Computed values

crystal  symmetry  system  functional  result  lab value
stannite Cu2ZnGeSe4  -  Re_Ge defect, site fraction 1/4  r2SCAN  lattice constant a 5.593 Å; lattice constant c 11.13 Å; mean distance from the doped site to its 4 nearest neighbours 2.381 Å; change in volume per atom -0.011 %  -
Sn7Ge3Si4  Cm, monoclinic  -  r2SCAN  lattice constant a 7.406 Å; lattice constant b 4.271 Å; lattice constant c 24.89 Å  -
InGa2BAs4  R3m  Zn substituting for In, 1 in 4  r2SCAN  lattice constant a 3.900 Å; lattice constant c 39.02 Å; mean distance from the doped site to its 4 nearest neighbours 2.402 Å; change in volume per atom -2.172 %  -
Ti3Ru2Fe  P4/mmm, tetragonal  Mn_Ru defect, 12.5% Mn-doped  r2SCAN  lattice constant a 3.025 Å; lattice constant c 9.056 Å; mean distance from the doped site to its 8 nearest neighbours 2.603 Å; change in volume per atom -0.842 %  -
SrNiAl2  Cmcm, orthorhombic  -  r2SCAN  lattice constant a 4.106 Å; lattice constant b 11.36 Å; lattice constant c 7.154 Å; density 3.987 g/cm³; mean distance to the nearest neighbour 2.602 Å; shortest distance between two atoms 2.463 Å  -
hexagonal BaTiO3  P6_3/mmc, hexagonal  Zr_Ti defect (site 1 of 2), site fraction 1/6  r2SCAN  lattice constant a 5.777 Å; lattice constant c 14.12 Å; mean distance from the doped site to its 6 nearest neighbours 2.090 Å; change in volume per atom 2.976 %  -
UFe2P2  I4/mmm, tetragonal  Mn_Fe defect, site fraction 1/10  PBEsol  lattice constant a 3.769 Å; lattice constant c 9.174 Å; mean distance from the doped site to its 4 nearest neighbours 2.214 Å; change in volume per atom 0.228 %  -
Pb3Sn2S2Se3  R3m, rhombohedral  Bi_S defect (next to 6 Pb), site fraction 1/8  r2SCAN  lattice constant a 4.271 Å; lattice constant c 52.65 Å; mean distance from the doped site to its 6 nearest neighbours 3.109 Å; change in volume per atom 0.643 %  -
Zr2Ti3C5  R-3m  -  r2SCAN  lattice constant a 3.180 Å; lattice constant c 38.78 Å  -
L21 FeCo2Ga  -  Sn_Co defect, site fraction 1/16  r2SCAN  lattice constant a 5.759 Å; mean distance from the doped site to its 8 nearest neighbours 2.650 Å; change in volume per atom 4.731 %  -
ZnSiO3 ilmenite  -  Ni_Si defect, site fraction 1/14  r2SCAN  lattice constant a 4.758 Å; lattice constant c 13.76 Å; mean distance from the doped site to its 6 nearest neighbours 1.866 Å; change in volume per atom 0.333 %  -
Ba5Sb4  P2_1/c, monoclinic  Bi_Sb defect (7-fold site), site fraction 1/16  r2SCAN  lattice constant a 10.07 Å; lattice constant b 9.170 Å; lattice constant c 9.125 Å; mean distance from the doped site to its 7 nearest neighbours 3.564 Å; change in volume per atom 0.303 %  -
epsilon-In2S3  -  -  HSE06  lattice constant a 6.587 Å; lattice constant c 17.66 Å  a = 6.561, c = 17.57 Å (diffraction)
CuMnTe2  P-4m2  -  r2SCAN  lattice constant a 4.278 Å; lattice constant c 6.060 Å  -
Th2NBiO  I-4m2, tetragonal  -  PBEsol  lattice constant a 4.052 Å; lattice constant c 12.84 Å; density 11.07 g/cm³; mean distance to the nearest neighbour 2.585 Å; shortest distance between two atoms 2.356 Å  -
Hf3Sn2S7Se3  P3m1, trigonal  -  r2SCAN+D3(BJ)  lattice constant a 3.688 Å; lattice constant c 30.09 Å  -